3R-WS<sub>2</sub> by PBEsol+D3(BJ)-ATM+SOC => hole mass (harmonic mean over directions) 0.552 m_e [observed: WS2 (single layer, P63/mmc): hole mass 0.4 m_e (monolayer, film, 110 K, ARPES)]
rhombohedral Bi<sub>2</sub>Se<sub>3</sub> [R-3m], freestanding sheet, 1 layer by PBE+D3(BJ) => hole mass (harmonic mean over directions) 0.686 m_e
skippenite (Bi<sub>2</sub>Se<sub>2</sub>Te) by LDA => hole mass (harmonic mean over directions) 0.133 m_e
MgZnSiGeO6 [R3] by PBE+D3 (remark: doubtful) => hole mass (harmonic mean over directions) 2.268 m_e
Nb<sub>2</sub>Y<sub>5</sub>LaO<sub>14</sub> [C2/m] by r2SCAN => hole mass (harmonic mean over directions) 1.995 m_e
TiZrPb<sub>2</sub>O<sub>6</sub> [Imm2] by LDA => hole mass (harmonic mean over directions) 0.476 m_e, energy of mixing from PbZrO3 and PbTiO3 in the Amm2 structure 3.825 meV/atom
BiAgTeCl<sub>2</sub> [Cmcm] by LDA (remark: doubtful) => hole mass (harmonic mean over directions) 1.105 m_e
SnHfGe<sub>2</sub>O<sub>8</sub> [C222] by PBE (remark: doubtful) => hole mass (harmonic mean over directions) 3.287 m_e
Ga<sub>3</sub>In<sub>2</sub>AlP<sub>6</sub> [Cm] by r2SCAN => hole mass (harmonic mean over directions) 0.249 m_e, energy of mixing from InGaP2 and AlGaP2 in the Cm structure 1.342 meV/atom
Na2Se3 [Cmc21] by PBEsol (remark: doubtful) => hole mass (harmonic mean over directions) 0.508 m_e
In2TeSe [R3m] by PW91 (remark: doubtful: the gap is so narrow that the bands may be inverted) => hole mass (harmonic mean over directions) 0.156 m_e
Mg2SnPbO4 [I4mm] by PBE+D3(BJ) => hole mass (harmonic mean over directions) 0.821 m_e, highest zone-centre vibration of the computed cell 605.5 cm⁻¹
GaBAl<sub>6</sub>N<sub>8</sub> [F-43m] by PBE+D3 => hole mass (harmonic mean over directions) 0.657 m_e
Al2InGaO6 [R3] by PBEsol (remark: doubtful) => hole mass (harmonic mean over directions) 1.674 m_e
Rh<sub>3</sub>LiNa<sub>2</sub>O<sub>6</sub> [C2/m] by r2SCAN (remark: doubtful) => hole mass (harmonic mean over directions) 3.745 m_e
Sn<sub>2</sub>RbKO<sub>3</sub> [R-3m] by PBEsol => hole mass (harmonic mean over directions) 0.199 m_e, shear modulus (Hill average) 21.24 GPa, Young's modulus (Hill average) 50.83 GPa, elastic constant C11 76.49 GPa, elastic constant C12 22.58 GPa, elastic constant C13 3.85 GPa
Sn<sub>2</sub>Ge<sub>6</sub>Se<sub>7</sub>S [Cm] by LDA => hole mass (harmonic mean over directions) 0.336 m_e
β-GaS, freestanding sheet, 3 layers by r²SCAN+rVV10 => hole mass (harmonic mean over directions) 4.243 m_e
Cd8S4TeSe3 [P3m1] by PBEsol+D3(BJ) => hole mass (harmonic mean over directions) 0.179 m_e
Al<sub>2</sub>In<sub>3</sub>As<sub>4</sub>P [P1] by r²SCAN+D3(BJ) => hole mass (harmonic mean over directions) 0.179 m_e
HgCd<sub>2</sub>Cl<sub>6</sub> [C2/m] by LDA => hole mass (harmonic mean over directions) 1.356 m_e, shear modulus (Hill average) 11.25 GPa, Young's modulus (Hill average) 29.61 GPa
InAl<sub>7</sub>P<sub>4</sub>As<sub>2</sub>Sb<sub>2</sub> [Cm] by PBE => hole mass (harmonic mean over directions) 0.261 m_e
NaNCO [Cm] by r2SCAN => hole mass (harmonic mean over directions) 2.469 m_e
ordered W<sub>0.5</sub>Mo<sub>0.5</sub>Te<sub>2</sub> [C2/m], freestanding sheet, 1 layer by rev-vdW-DF2 => hole mass (harmonic mean over directions) 0.552 m_e
Al2AsSb [R3m] by SCAN => hole mass (harmonic mean over directions) 0.206 m_e
ordered Sb<sub>2</sub>Se<sub>1.5</sub>S<sub>1.5</sub> [Pmn2<sub>1</sub>] by r2SCAN => hole mass (harmonic mean over directions) 1.489 m_e
La<sub>4</sub>N<sub>3</sub>HF<sub>2</sub> [Pm] by PBE (remark: doubtful) => hole mass (harmonic mean over directions) 1.204 m_e
SnPb<sub>4</sub>Te<sub>2</sub>S<sub>3</sub> [C2/m] by PBEsol (remark: doubtful: the gap is so narrow that the bands may be inverted) => hole mass (harmonic mean over directions) 0.094 m_e
hexagonal MoTe<sub>2</sub>, freestanding sheet, 3 layers by r²SCAN+rVV10 (remark: doubtful: two programs disagree under rev-vdW-DF2) => hole mass (harmonic mean over directions) 1.839 m_e
Ta<sub>2</sub>RhAlO<sub>8</sub> [Imm2] by mBJ (remark: doubtful) => hole mass (harmonic mean over directions) 2.172 m_e
Tl<sub>3</sub>SbS<sub>4</sub> [I-43m] by AM05 => hole mass (harmonic mean over directions) 0.591 m_e
MoO<sub>2</sub>Br<sub>2</sub> [Cc], freestanding sheet, 2 layers by vdW-DF2 (remark: doubtful) => hole mass (harmonic mean over directions) 1.259 m_e